Computed values

1. Li₂Rh₃B₂ (#55): r2SCAN meta-GGA volume 11 Å³/atom
2. HfFe₃ (#156): r2SCAN meta-GGA volume 14 Å³/atom
3. Sc3ZrO (Pm-3m): DFT (PBEsol) volume 18 Å³/atom
4. ReSi₇O₁₆ (#1): r2SCAN meta-GGA volume 16 Å³/atom
5. weberite-type Na₂MgCrF₇: r2SCAN+U volume 12 Å³/atom
6. AlB2-type NbB2 (P6/mmm): r2SCAN meta-GGA volume 9 Å³/atom
7. LaPd5Sn3 (Cmcm): r2SCAN meta-GGA volume 21 Å³/atom
8. Ca₂RhZn₆ (#164): r2SCAN meta-GGA volume 18 Å³/atom
9. Ag16Cu8P8PoS31 (P1): r2SCAN meta-GGA volume 20 Å³/atom
10. Ru₁₅GeB₂₄ (#156): r2SCAN meta-GGA volume 9 Å³/atom
11. PbTi₂SnO₆ (#38): r2SCAN+U volume 13 Å³/atom
12. V₂SiO₄ (#62): r2SCAN+U volume 11 Å³/atom
13. La36CrMo5O72 (P-1): r2SCAN meta-GGA volume 16 Å³/atom
14. YSb15Br48 (Cm): HSE06+D3 volume 31 Å³/atom
15. SnIrSe (#14): r2SCAN+rVV10 volume 20 Å³/atom
16. Ca₂NiN₂ (#139): r2SCAN meta-GGA volume 15 Å³/atom; vs measured: volume 15.56 Å³/atom (297 K, diffraction)